Computed values

Sn4Ge3 (space group C2/m)
functional: optB88-vdW
cell volume per atom: 27.6 Å³/atom

Ru5Co (space group P-3m1), biaxially strained by +3% in the (0001) plane
functional: DFT-r2SCAN
density of electronic states g(E) within roughly 0.4 eV on either side of the Fermi level: 0.964 states/eV per atom
spin polarisation of the electronic states near the Fermi level: -10.56 %
largest on-site spin moment: 1.770 μ_B

zirconium titanate (space group I41/amd), biaxially strained by +0.5% in the (100) plane
functional: MACE-MPA-0+D3(BJ) (machine-learned potential)
E_strain: 0.775 meV atom⁻¹
average in-plane normal stress (+ tensile, − compressive): 1.959 GPa

KLiTa2S6 (space group R3)
functional: DFT-PBEsol
ΔH_f: -0.98 eV/atom

hexagonal diamond Si (space group P63/mmc), +1.2% biaxial strain in the (0001) plane
functional: spline MEAM (force field)
cell volume per atom: 20.4 Å³/atom
expt.: unstrained Si (Fd-3m): volume 20.02 Å³/atom (300 K, diffraction)

MgCdZn4O6 (space group Cm)
functional: SevenNet-l3i5+D3(BJ) (machine-learned potential)
bulk modulus B_0: 127 GPa

PbSbAsO6 (space group P312), biaxially strained by +1% in the (0001) plane
functional: PET-MAD-S 1.6 (machine-learned potential)
E_strain: 2.595 meV atom⁻¹
average in-plane normal stress (+ tensile, − compressive): 2.984 GPa

Ge2Sb2S5 (space group P-3m1)
functional: DFT-HSE06
theoretical band gap E_g: 0.69 eV

CdHgSSe (space group R3m), at 2 GPa
functional: PET-MAD-S 1.6 (machine-learned potential)
remark: without LO-TO splitting
highest phonon wavenumber at q = 0 (without LO–TO splitting): 256 cm⁻¹

Pb2TiTaO6 (space group P4/mmm), +0.5% uniaxial strain parallel to [100]
functional: DFT-PBEsol
theoretical band gap E_g: 0.00 eV

STO (space group P4mm)
functional: GW (G0W0@PBE)
theoretical E_g^dir: 3.758 eV
expt.: SrTiO3 (Pm-3m): smallest direct gap 3.85 eV (spectroscopic ellipsometry at room temperature)

Th2Sn3Bi3 (space group R-3m), +3% uniaxial strain parallel to [0001]
functional: DFT-r2SCAN
theoretical band gap E_g: 0.00 eV

Bi3SbSe6, two-dimensional crystal
functional: DFT-r2SCAN
remark: doubtful
ionisation energy: 5.96 eV

GeSi3O8 (space group Pmmm)
functional: DFT-PBEsol
hole conductivity effective mass (directional harmonic mean): 1.248 mₑ

LaTiAl2O6 (space group I-42m)
functional: DFT-r2SCAN
largest on-site spin moment: 0.892 μ_B

cubic strontium stannate (space group Pm-3m)
functional: PET-OMAD-S (machine-learned potential)
cell volume per atom: 13.4 Å³/atom
expt.: SrSnO3 (Pnma): volume 13.07 Å³/atom (diffraction)

TaNbP2 (space group Imm2)
functional: DFT-PBE
cell volume per atom: 15.9 Å³/atom

Mn2Co2N (space group Cmmm), +1% uniaxial strain along [100]
functional: DFT-PBE
longest center-to-vertex distance in the N coordination polyhedron: 1.968 Å
average transverse strain: -0.351 %

Na2SiMoO6 (space group R-3)
functional: DFT-PBEsol
remark: doubtful
electron effective mass: 0.73 mₑ

potassium hexachloromolybdate(III) (space group Fm-3m)
functional: HSE06@PBE
magnetization M: 0.30 μ_B/atom

Al2PAs (space group R3m), at the lattice parameters of Ga2PAs
functional: DFT-PBE
frequency of the lowest Γ-point optical mode (negative values denote imaginary frequencies): 90.76 cm⁻¹
average high-frequency dielectric constant: 8.809
polarization-averaged long-wavelength refractive index: 2.968
extraordinary minus ordinary refractive index: -0.002

tetrairon nitride (space group Pm-3m)
functional: DFT-PBEsol
cell volume per atom: 10.0 Å³/atom
expt.: Fe4N (P-43m): volume 10.89 Å³/atom (diffraction)

GaScSi2O7 (space group C2)
functional: SevenNet-l3i5 (machine-learned potential)
frequency of the lowest Γ-point optical mode (negative values denote imaginary frequencies): 141.7 cm⁻¹

SZO (space group P4/mbm)
functional: MACE-MPA-0 (machine-learned potential)
cell volume per atom: 14.4 Å³/atom
expt.: SrZrO3 (Pnma): volume 13.79 Å³/atom (diffraction)